r²SCAN gives Ti8Al2SbN4 in Pmm2 a shear modulus of 90 GPa and a Young's modulus of 224 GPa.
r²SCAN gives the (110) surface of KPt4Si4 in I422 a surface energy of 0.78 J/m².
r2SCAN+rVV10 gives tetragonal Al₂BaTe₄ in P4/nbm, tetragonal a bulk modulus of 26 GPa.
r2SCAN+rVV10 predicts that CsCuUTeS2 in Cmcm (remark: the magnetic order is undecided) has a largest atomic moment of 1.97 μB, a magnetisation of 0.13 T and a lead of parallel spins over the best other order of 0.0 meV per magnetic atom.
r²SCAN predicts that orthorhombic GaAuMg (112) in Pnma, orthorhombic has a work function of 4.13 eV.
PET-MAD, on structures that it relaxed and DFT didn't predicts that the (40-3) surface of Ti2BC in C2/m (remark: on (40−3), with the saddle 1.02 eV below the gas) has a barrier to splitting gaseous H2O by a learned potential, which relaxed the structures of 0.00 eV.
r²SCAN predicts that tetragonal In₂ZnGeN₄ in I4̄, tetragonal has an electronic permittivity by r2SCAN of 7.19.
r²SCAN predicts that Pb6Zr15N10 in P-3m1 has a density of 8.95 g/cm³, an energy above competing phases of 56 meV/atom, a cohesive energy of 6.16 eV/atom and a states at Fermi level of 0.42 per eV per atom.
r²SCAN gives NaHoO2 in R-3m a hole self-trapping energy of 0.52 eV and a depth of the self-trapped hole's level of 1.52 eV.
r²SCAN gives tetragonal Cd₂Ni₅GeB₂ in P4/mbm, tetragonal an energy of formation of -0.12 eV per atom.
r²SCAN gives trigonal HfScN in P3m1, trigonal a net moment of 0.11 μB per atom.
r²SCAN gives Pd5Cd in C2/m (remark: the magnetic order is undecided) a largest atomic moment of 0.22 μB, a magnetisation of 0.09 T, a size of the spin polarisation at Fermi level of 41 % and a lead of parallel spins over the best other order of 1 meV per magnetic atom.
r2SCAN+rVV10 predicts that monoclinic TiCu₂BaS₄ in P2₁/c, monoclinic has an energy of formation of -1.37 eV per atom.
HSE06+D3 gives Cs4TaAsS3 in P21 a theoretical least direct gap of 2.81 eV, a theoretical band gap with spin-orbit coupling of 2.76 eV, a density of 4.58 g/cm³ and an energy above competing phases of 56 meV/atom.
As measured, SnSe (Fm-3m) has a volume of 27.27 Å³/atom (diffraction). vdW-DF3-opt2 gives β-SnSe a volume of 26.6 Å³ per atom.
r2SCAN+rVV10 gives orthorhombic Ba₂Ge₃Si in Pnma, orthorhombic a shear modulus of 21 GPa and a Young's modulus of 53 GPa.
r²SCAN predicts that monoclinic MoFeLaSrO₆ in P2₁/c, monoclinic has a largest atomic moment of 3.70 μB, a magnetisation of 0.28 T, a size of the spin polarisation at Fermi level of 100 % and a lead of parallel spins over the best other order of 23.3 meV per magnetic atom.
r²SCAN gives KFe12Sn6 in P-31m a density of 6.84 g/cm³, an energy above competing phases of 143 meV/atom, a cohesive energy of 3.92 eV/atom and a states at Fermi level of 0.63 per eV per atom.
r2SCAN+rVV10 predicts that SrY2Te4 in Pnma has a volume of 34.1 Å³ per atom.
r²SCAN predicts that tetragonal AuZr in P4mm, tetragonal (remark: the magnetic order is undecided) has a largest atomic moment of 0.26 μB, a magnetisation of 0.00 T, a size of the spin polarisation at Fermi level of 0.00 % and a lead of parallel spins over the best other order of -1 meV per magnetic atom.
HSE gives orthorhombic ScCs₃As₂ in Ibam, orthorhombic a theoretical band gap of 1.16 eV.
r2SCAN+U gives orthorhombic Ni₂MgO₄ in Cccm, orthorhombic a density of 4.91 g/cm³ and an energy above competing phases of 4 meV/atom.
r²SCAN predicts that PrCuGe3 in Cmmm has a density of 7.11 g/cm³, an energy above competing phases of 56 meV/atom and a states at Fermi level of 0.26 per eV per atom.
r2SCAN+rVV10 predicts that monoclinic Bi₁₄Ni₁₄Y₁₆CsTe₄ in Pm, monoclinic has a volume of 25.4 Å³ per atom.
r²SCAN predicts that orthorhombic BeW₃B₃ (113) in Cmcm, orthorhombic has a surface energy of 2.56 J/m².
r²SCAN gives HfTi2C2Bi in P63/mmc a shear modulus of 83 GPa and a Young's modulus of 209 GPa.
an independent-particle absorption spectrum (r2SCAN+U, shifted to HSE06's gap) gives Cs8Fe8SnSi15O48 in P1 (gap: HSE06, wavelength: 589, thickness: 500) a theoretical height of the onset of absorption above the band gap of 0.01 eV, a refractive index at 589 nm of 1.64 and a birefringence at 589 nm of 0.005.
r2SCAN+rVV10 gives monoclinic Tl₂Si₂O₇ in C2/m, monoclinic an energy of formation of -2.04 eV per atom.
HSE gives orthorhombic Sn₂MgS₃ in Pnma, orthorhombic an energy of formation of -0.71 eV per atom.
r²SCAN gives tetragonal Mo₂Th₇O₁₆ in I4/mmm, tetragonal an energy of formation of -3.68 eV per atom.
r2SCAN+U predicts that Ba2NiNbO6 in R3m has a volume of 13.3 Å³ per atom.
HSE predicts that monoclinic Al₅LiSb₄Te₂ in Cm, monoclinic has a theoretical least direct gap of 1.62 eV and a theoretical band gap with spin-orbit coupling of 1.40 eV.